Calculated properties

| formula | space group | system | method | remark | formation energy [eV per atom] | lab value |
|---|---|---|---|---|---|---|
| SnTi$_{2}$ | P6$_{3}$/mmc, No. 194 | - | DFT (r2SCAN) | - | -0.38 | - |
| Sn$_{2}$Ni$_{2}$Sr$_{2}$N | C2/m, No. 12 | - | SevenNet-l3i5 (machine-learned potential) | - | -0.51 | - |
| ordered Cd$_{0.25}$Zn$_{0.125}$Hg$_{0.625}$S$_{0.25}$Te$_{0.75}$ | Cm, No. 8 | - | PBEsol+D3 | doubtful: it includes the strain energy of another functional's geometry | -0.20 | - |
| LaPdZnGa2 | I-4m2 | - | r²SCAN-L | doubtful: it includes the strain energy of another functional's geometry | -0.67 | - |
| Fe$_{3}$S | I$\bar{4}$, No. 82 | - | DFT (PBEsol) | - | -0.21 | - |
| InAgSe$_{2}$O$_{8}$ | C2/m, No. 12 | - | DFT (r2SCAN) | - | -0.90 | - |
| Lu$_{3}$LaTe$_{2}$SeS | Pm, No. 6 | - | PET-OMAD-S (machine-learned potential) | - | -1.48 | - |
| Mo$_{2}$Nb | P$\bar{3}$m1, No. 164 | - | mBEEF | doubtful: it includes the strain energy of another functional's geometry | -0.10 | - |
| BiYO$_{3}$ | R$\bar{3}$, No. 148 | - | MACE-MPA-0 (machine-learned potential) | - | -2.50 | - |
| Bi$_{4}$SnCd$_{3}$Cu$_{4}$ | P$\bar{4}$3m, No. 215 | - | DFT (PBEsol) | - | 0.08 | - |
| YMg$_{5}$ | P4/mmm, No. 123 | - | r²SCAN+D3(BJ) | - | -0.05 | - |
| Hg$_{5}$CrO$_{6}$ | C2/c, No. 15 | - | hybrid DFT (HSE06) | doubtful: it includes the strain energy of another functional's geometry | -0.68 | - |
| Ga$_{5}$RhZr$_{3}$ | P$\bar{6}$2m, No. 189 | - | hybrid DFT (HSE06) | doubtful: it includes the strain energy of another functional's geometry | -0.80 | - |
| ordered Cs$_{2}$CaCl$_{2}$I$_{0.5}$Br$_{1.5}$ | Amm2, No. 38 | - | revTPSS | doubtful: it includes the strain energy of another functional's geometry | -2.17 | - |
| In$_{2}$Au$_{3}$Pd | C2/m, No. 12 | - | PET-MAD-S 1.6 (machine-learned potential) | - | -0.23 | - |
| GaCo$_{3}$Sc$_{2}$ | P6$_{3}$/mmc, No. 194 | - | SOGGA | - | -0.47 | - |
| AlZn$_{2}$PtY$_{4}$ | R$\bar{3}$m, No. 166 | - | BEEF-vdW | doubtful: it includes the strain energy of another functional's geometry | -0.62 | - |
| IrGe | Pnma, No. 62 | - | DFT (PBEsol) | - | -0.33 | formation enthalpy = -66.2 kJ/mol (by direct synthesis calorimetry) |
| CuPd$_{2}$ | I4/mmm, No. 139 | - | DFT (r2SCAN) | - | -0.09 | - |
| MgLa2P2 | P4/mbm | - | DFT (PBEsol) | - | -1.20 | - |
| Ta$_{4}$TiC$_{4}$ | I4/m, No. 87 | - | DFT (r2SCAN) | - | -0.82 | - |
| Ga$_{4}$Sr$_{3}$ | Immm, No. 71 | - | GAM | doubtful: it includes the strain energy of another functional's geometry | -0.15 | - |
| CsRbH2Br3Cl | C2 | - | PET-OMat-S (machine-learned potential) | - | -1.24 | - |
| ScBiTe$_{3}$ | R3m, No. 160 | two-dimensional structure, 1L | LDA+SOC | doubtful: it includes the strain energy of another functional's geometry | -0.26 | - |
| NaK$_{2}$BP$_{2}$ | C2/m, No. 12 | - | SOGGA | - | -0.29 | - |
| Pd$_{2}$ZrLaSb$_{2}$ | P$\bar{3}$m1, No. 164 | - | r²SCAN+SOC | - | -1.02 | - |
| Sn$_{2}$ZnPdSr | P4/nmm, No. 129 | - | MACE-MPA-0 (machine-learned potential) | - | -0.58 | - |
| CdI2-type hafnium(IV) telluride | - | - | DFT (r2SCAN) | doubtful: it includes the strain energy of another functional's geometry | -0.99 | - |
| ordered CsRbTe$_{0.5}$S$_{0.5}$Se$_{2}$ | Cm, No. 8 | - | WC | doubtful: it includes the strain energy of another functional's geometry | -0.80 | - |
| ordered Al$_{2}$Se$_{2}$Te$_{0.5}$S$_{0.5}$ | Pmm2, No. 25 | - | PET-OMat-S+D3(BJ) (machine-learned potential) | - | -0.77 | - |
| CuAuBa$_{2}$As$_{2}$ | P$\bar{6}$m2, No. 187 | - | hybrid DFT (HSE06) | doubtful: it includes the strain energy of another functional's geometry | -0.97 | - |
| ordered PbSnSe$_{0.5}$S$_{0.5}$Te | Pmm2, No. 25 | - | PET-OMAD-S (machine-learned potential) | - | -0.38 | - |